Task: estimate the PET-OMat-S (machine-learned potential) result for YCoIn (C2/m).
Answer: E_form -0.33 eV/atom

Task: estimate the DD-RSH-CAM result for Al2SSe2 (Cc) (+0.5% uniaxial strain along [001]).
Answer: calculated lowest direct bandgap 4.177 eV

Task: estimate the vdW-DF-cx result for Y2Ni4AlSi3 (P-4m2).
Answer: volume 15.0 Å³ per atom

Task: estimate the optB88-vdW result for MoS2 (R-3m) (constrained to the NbS2 lattice).
Answer: density of states within about 0.2 eV of the Fermi energy 0.463 states/eV per atom and average electron speed at the Fermi level 2.909 10⁵ m/s

Q: What does PET-OMat-S (machine-learned potential) give for T1-Mo5Si3 (under uniaxial strain of -0.75% in the [110] direction)?
A: The strain energy Es is 0.914 meV/atom and the σ (uniaxial, tension positive) is -2.686 GPa.

Q: What does SevenNet-0 (machine-learned potential) give for CsLaOTe (R3m)?
A: The Voigt–Reuss–Hill shear modulus is 12.57 GPa, the VRH-averaged elastic modulus E is 33.37 GPa, the elastic stiffness c11 is 52.49 GPa, the elastic stiffness c12 is 30.92 GPa, the elastic stiffness c13 is 16.93 GPa and the elastic stiffness c33 is 55.39 GPa.

Task: estimate the PBEsol result for Cr8Co6PdPt (P2/m).
Answer: vL (polycrystal) 6.177 km s⁻¹, isotropic aggregate VS 3.314 km s⁻¹ and ΘD (elastic) 482.3 K

Task: estimate the MACE-MPA-0+D3(BJ) (machine-learned potential) result for C16H8Br2N2O2 (P21/c).
Answer: volume 11.8 Å³ per atom
Experiment gives C16H8Br2N2O2 (P21/c) a volume of 11.51 Å³/atom (298 K, diffraction).

Q: What does PET-OMAD-S (machine-learned potential) give for CsGeBiCl6 (P312)?
A: The elastic stiffness c44 is 5.40 GPa, the VRH Poisson's ratio is 0.352, the vL (polycrystal) is 2.332 km s⁻¹, the isotropic aggregate VS is 1.114 km s⁻¹ and the ΘD (elastic) is 113.5 K.

Task: estimate the MACE-MPA-0 (machine-learned potential) result for CuSn2Sb3 (Cm) (remark: without LO-TO splitting).
Answer: highest-frequency Γ mode without LO–TO splitting 187 cm⁻¹

Q: What does vdW-DF2 give for SnV2S5Te (P3m1) ((0001) in-plane biaxial strain of +1.5%)?
A: The density of states within about 0.2 eV of the Fermi energy is 0.338 states/eV per atom, the spin polarization near the Fermi level is 44.49 %, the largest atomic spin magnetic moment is 1.233 Bohr magnetons, the strain energy Es is 4.351 meV/atom and the average in-plane stress (tensile positive) is 2.017 GPa.

Task: estimate the r²SCAN result for Ba2CoZnO2S2 (P3m1).
Answer: volume 21.1 Å³ per atom

Task: estimate the MGGAC result for Pb3Sn2CdS6 (C2/m) (remark: doubtful: the gap is so narrow that the bands may be inverted).
Answer: electron effective mass m* 0.15 m_e

Task: estimate the r2SCAN+D3(BJ) result for C10H6Cl2N2S2 (P-1).
Answer: lowest zone-centre optic mode frequency (negative when imaginary) 49.98 cm⁻¹

Q: What does r²SCAN give for Ba2PtCu (P21/m)?
A: The ρ is 7.179 g/cm^3, the average nearest-neighbor distance is 2.926 Å, the unit-cell parameter a is 6.438 Å, the b is 4.530 Å, the c is 9.043 Å and the β (conventional cell) is 110.7 degrees.

Q: What does vdW-DF3-opt1 give for LiMgPtPb (F-43m)?
A: The volume is 17.8 Å³ per atom.

Task: estimate the rVV10 result for CuFePb (P4/nmm).
Answer: E_form 0.29 eV/atom

Task: estimate the AM05 result for In2PbFeCl6 (R-3) (under uniaxial strain of -0.8% in the [11-20] direction).
Answer: magnetic moment 0.40 μB per atom

Task: estimate the r²SCAN result for Al2PbZrO6 (R3) (R3 configuration, 23% heteroatomic pairs) (remark: doubtful).
Answer: energy per atom referenced to the R3-ordered phase with 100% unlike pairs 75.12 meV/atom

Q: What does PET-OMAD-S (machine-learned potential) give for CaPb2Te3 (P-3m1)?
A: The elastic stiffness c44 is 36.28 GPa, the VRH Poisson's ratio is 0.249, the vL (polycrystal) is 3.020 km s⁻¹, the isotropic aggregate VS is 1.745 km s⁻¹ and the ΘD (elastic) is 179.8 K.

Q: What does LAK give for HfIr5Sn4 (P4/mmm) (constrained to the HfIr5Al4 lattice)?
A: The density of states within about 0.2 eV of the Fermi energy is 0.706 states/eV per atom.

Q: What does optB88-vdW give for La4Ir3Cu (Pmm2) (remark: doubtful: it includes the strain energy of another functional's geometry)?
A: The E_form is -0.66 eV/atom.

Q: What does PBEsol give for K2CN2 (C2/m)?
A: The K0 is 34 GPa.

Task: estimate the r²SCAN result for TiPtGeSi (Pmn21).
Answer: ρ 9.041 g/cm^3, average nearest-neighbor distance 2.510 Å, unit-cell parameter a 3.980 Å, b 6.031 Å, c 5.259 Å and mean distance d_avg of the 11 nearest atoms from the Pt site 2.816 Å

Task: estimate the BLYP result for In4AlN4As (R3m).
Answer: calculated bandgap energy 0.00 eV

Q: What does HISS give for C13H10N4O5 (C2) (at 0.5 gigapascals)?
A: The calculated lowest direct bandgap is 3.269 eV.

Q: What does PET-OMAD-S (machine-learned potential) give for YSc2Hf3N6 (C2/m) ((010) in-plane biaxial strain of +3%)?
A: The strain energy Es is 30.32 meV/atom and the average in-plane stress (tensile positive) is 13.21 GPa.

Q: What does LAK give for HfTa2SiC4 (P3m1)?
A: The E_form is -0.14 eV/atom.

Q: What does PET-OMat-S (machine-learned potential) give for CoAg5Al (I4mm)?
A: The volume is 16.5 Å³ per atom.

Task: estimate the HSE06+D3 result for CH6BF4N3 (R3m) (at 1 GPa).
Answer: calculated lowest direct bandgap 7.461 eV
Experiment gives CH6BF4N3 (R3m) at ambient pressure an optical gap of 6.42 eV (UV transmission cut-off edge).

Q: What does r²SCAN give for SrMg2P2O8 (P-3)?
A: The E_form is -2.99 eV/atom.

Q: What does HSE06 give for ZrSnO4 (Pmmm)?
A: The E − E(I41md ordering) is -26.56 meV/atom.